compound & symmetry & case & experimental value & theory & remark & result \\
\hline
AuIn2SnBi & P3m1 & (0001) biaxial strain, ε = +3% & - & r²SCAN & - & volume 28.1 Å³ per atom \\
Sr2SiCN4 & C2/m & - & - & GGA-PBEsol & - & transverse sound velocity v_t of the polycrystalline aggregate 2.299 km/s; Debye temperature from elastic constants 294.6 K \\
CrPS3 & C2/m & constrained to the CrPSe3 lattice & - & LDA & - & magnetic moment per atom 0.56 μB per atom \\
AlB2-type tantalum diboride & - & - & - & GGA-PBEsol & - & c13 210.0 GPa; c33 485.0 GPa; c44 227.4 GPa; Poisson's ratio (Voigt–Reuss–Hill average) 0.230; polycrystalline longitudinal elastic wave velocity v_l 6.961 km/s; transverse sound velocity v_t of the polycrystalline aggregate 4.121 km/s \\
Ca4Mn3Zn & Pmm2 & - & - & GGA-PBEsol & - & volume 25.0 Å³ per atom \\
LaTaSbO6 & P312 & - & - & LDA & doubtful: it includes the strain energy of another functional's geometry & formation energy -2.80 eV atom⁻¹ \\
HfPdSb & P-62m & ε_biax = +1% in the (0001) plane, all other strains zero & - & rMS-RPBEl & - & DOS within ~0.2 eV of E_F 0.732 states/eV per atom; strain energy E_s 3.284 meV per atom; average in-plane stress (tensile positive) 2.797 GPa \\
LaPd2Al2 & P4/nmm & (001) biaxial strain, ε = +1% & - & optPBE-vdW & - & volume 20.3 Å³ per atom \\
H8NC3Cl & P21/c & +2.4% uniaxial strain along [010] & - & PBEsol+D3 & - & harmonic mean of the directional hole effective masses 3.585 m_e \\
KRuO3 & Pm-3m & - & - & LAK & - & formation energy -1.41 eV atom⁻¹ \\
Ti5Pd2 & I4/mmm & - & - & EAM (force field) & doubtful: it relaxed to a cell whose proportions differ from the given one's by over 8% & K_0 125 GPa \\
FeCoRuGe & P3m1 & P3m1 atomic arrangement with 67% mixed pairs & FeCoRuGe (F-43m): saturation moment per atom 1.25 μB (5 K, isothermal magnetisation) & HSE & - & magnetic moment per atom 1.25 μB per atom \\
CuZr & Cm & -4.5% uniaxial strain along [001], other dimensions held & - & r²SCAN & - & average nearest-neighbor distance 2.595 angstrom; shortest Zr–X distance (X in the first shell) 2.588 angstrom; maximum first-shell bond length around zirconium 3.355 angstrom \\
indium digermanate (In2Ge2O7) & Fd-3m & (111) biaxial strain, ε = -0.75% & unstrained In2Ge2O7 (C2/m): volume 12.73 Å³/atom (300 K, diffraction) & HSE & - & volume 10.4 Å³ per atom \\
Nb3Mo3PbGe & R3 & - & - & HSE & - & min. optical phonon freq. at Γ (imag. as negative) 104.9 1/cm \\
Sc2CoAl4Ge2 & I4/mmm & ε_biax = -3.6% in the (100) plane, all other strains zero & - & GGA-PBEsol & - & DOS within ~0.2 eV of E_F 0.268 states/eV per atom; strain energy E_s 38.90 meV per atom; average in-plane stress (tensile positive) -11.43 GPa \\